Calculated properties

BCd2LaRu2 in P4/mmm, #123, Ru-site Ir (Ir_Ru), 1 out of 8 by GGA-PBE (remark: doubtful: it includes the strain energy of another functional's geometry) → substitution energy -0.7 eV
Ge2Hf3O16Si2Sn in P1, #1 by MACE-MPA-0 (machine-learned potential) → bulk elastic modulus 14 GPa
AlB2P3 in Cmc2_1, #36, Al-site Ge (Ge_Al), 1 out of 12 by PET-OMat-S (machine-learned potential) → substitution energy 1.1 eV
MoSe2Te2W in P3m1, #156, neutral Se on the Mo site (Se_Mo), 24 atoms/cell by rev-vdW-DF2 → average outward relaxation of the first-neighbor shell around the defect 0.139 Å, maximum host-atom displacement 0.296 Å
As4BaCd4Sr in P-3m1, #164, neutral Cd on the As site (Cd_As) (4-fold site), 30 atoms/cell by r²SCAN (remark: doubtful: the moment doesn't fit the electron count, so bands are partly filled on this k-mesh) → total spin magnetic moment of the cell 1.555 Bohr magnetons, highest spin moment of any atom 0.140 Bohr magnetons
GaF3 in R-3c by rVV10 → mean atomic volume 12 Å³ per atom [measured: volume 11.77 Å³/atom (293 K, diffraction)]
2H-S2V, sheet, 3 layers thick by PBE+D3(BJ) → average nearest-neighbor distance 2.348 Å, thickness d from the bottommost to the topmost atom 14.70 Å, mean layer spacing 5.854 Å
AsGa5P4 in I-4, #82, As-site Ge (Ge_As), 1 out of 4 by SevenNet-0 (machine-learned potential) → substitution energy 0.7 eV